Simulation summary

Task: estimate the DFT (r2SCAN) result for Cs2HfO3 (Cmc2_1, #36).
Answer: electronic permittivity by r2SCAN 2.83

Task: estimate the DFT (r2SCAN) result for ZnBeO2 (I-42d, #122).
Answer: electronic permittivity by r2SCAN 3.57

Q: What does DFT (r2SCAN) give for CdBe4Te5 (I-4)?
A: The electronic permittivity by r2SCAN is 7.11.

Task: estimate the DFT (r2SCAN) result for Mg7Si8O22(O2) (C2/m, #12).
Answer: electronic permittivity by r2SCAN 2.52

Q: What does DFT (r2SCAN) give for Mg2Si (magnesium silicide) (Fm-3m, #225)?
A: The electronic permittivity by r2SCAN is 12.77.
Measurements on Mg2Si (Fm-3m) find an electronic permittivity of 13.3 (300 K, quoted from Madelung's handbook).

Q: What does DFT (r2SCAN) give for Zn4SeS3 (I-42m, #121)?
A: The electronic permittivity by r2SCAN is 5.66.

Task: estimate the DFT (r2SCAN) result for BaCaGaF7 (P2_1/c, #14).
Answer: electronic permittivity by r2SCAN 2.28

Q: What does DFT (r2SCAN) give for Cu2HgSiSe3S (Cm, #8)?
A: The electronic permittivity by r2SCAN is 10.46.

Task: estimate the DFT (r2SCAN) result for Sm3InS6 (Pnnm, #58).
Answer: electronic permittivity by r2SCAN 7.43

Q: What does DFT (r2SCAN) give for Zn(N3)2 (zinc azide) (C2, #5)?
A: The electronic permittivity by r2SCAN is 2.92.

Task: estimate the DFT (r2SCAN) result for Zn2SiS4 (I-4).
Answer: electronic permittivity by r2SCAN 5.41

Q: What does DFT (r2SCAN) give for Ho2Ti2O7 (holmium titanate) (Fd-3m, #227)?
A: The electronic permittivity by r2SCAN is 5.41.

Q: What does DFT (r2SCAN) give for SiC6P2H18Cl4 (P2_1/c, #14)?
A: The electronic permittivity by r2SCAN is 2.83.

Task: estimate the DFT (r2SCAN) result for rhombohedral Bi2Te3 (R-3m).
Answer: electronic permittivity by r2SCAN 22.88
In experiments on it, the electronic permittivity is 85 (single crystal, in the basal plane, infrared optics).

Task: estimate the DFT (r2SCAN) result for ScIn3S6 (I41/amd).
Answer: electronic permittivity by r2SCAN 6.43

Task: estimate the DFT (r2SCAN) result for Cd5Se4S (P3m1, #156).
Answer: electronic permittivity by r2SCAN 6.19

Q: What does DFT (r2SCAN) give for MgHgZn2S4 (I-42m, #121)?
A: The electronic permittivity by r2SCAN is 5.51.

Q: What does DFT (r2SCAN) give for LaSbS3 (P2_1/c, #14)?
A: The electronic permittivity by r2SCAN is 6.30.

Q: What does DFT (r2SCAN) give for CdGaSbSe (Pca21)?
A: The electronic permittivity by r2SCAN is 9.57.

Task: estimate the DFT (r2SCAN) result for Sr2CdWO6 (P2_1/c, #14).
Answer: electronic permittivity by r2SCAN 4.34

Task: estimate the DFT (r2SCAN) result for K2WSe4 (potassium tetraselenotungstate) (Pnma, #62).
Answer: electronic permittivity by r2SCAN 5.02

Q: What does DFT (r2SCAN) give for Cu2CdSiTeS3 (Cm, #8)?
A: The electronic permittivity by r2SCAN is 7.75.

Q: What does DFT (r2SCAN) give for Cd2ZnS3 (Imm2, #44)?
A: The electronic permittivity by r2SCAN is 5.51.

Task: estimate the DFT (r2SCAN) result for Ba3ZnB5O10(PO4) (BZBP) (Pmn2_1, #31).
Answer: electronic permittivity by r2SCAN 2.88

Task: estimate the DFT (r2SCAN) result for La3B2N5 (P2_1/c, #14).
Answer: electronic permittivity by r2SCAN 6.92

Q: What does DFT (r2SCAN) give for Zn3TeSe2 (Cc, #9)?
A: The electronic permittivity by r2SCAN is 6.94.

Task: estimate the DFT (r2SCAN) result for Cs2WSe4 (Pnma, #62).
Answer: electronic permittivity by r2SCAN 4.40

Q: What does DFT (r2SCAN) give for Ag2AlBS4 (I-4, #82)?
A: The electronic permittivity by r2SCAN is 6.09.

Task: estimate the DFT (r2SCAN) result for CuInMo2O8 (C2/c, #15).
Answer: electronic permittivity by r2SCAN 10.04

Q: What does DFT (r2SCAN) give for AgZn2InTe4 (I-42m, #121)?
A: The electronic permittivity by r2SCAN is 8.73.

Task: estimate the DFT (r2SCAN) result for stannite Cu2ZnGeS4 (I-42m).
Answer: electronic permittivity by r2SCAN 8.10
Measurements on Cu2ZnGeS4 (phase not stated) find an electronic permittivity of 6.3 (Sellmeier extrapolation to infinite wavelength, spectroscopic ellipsometry).

Task: estimate the DFT (r2SCAN) result for gamma-dicalcium silicate (Pnma, #62).
Answer: electronic permittivity by r2SCAN 2.82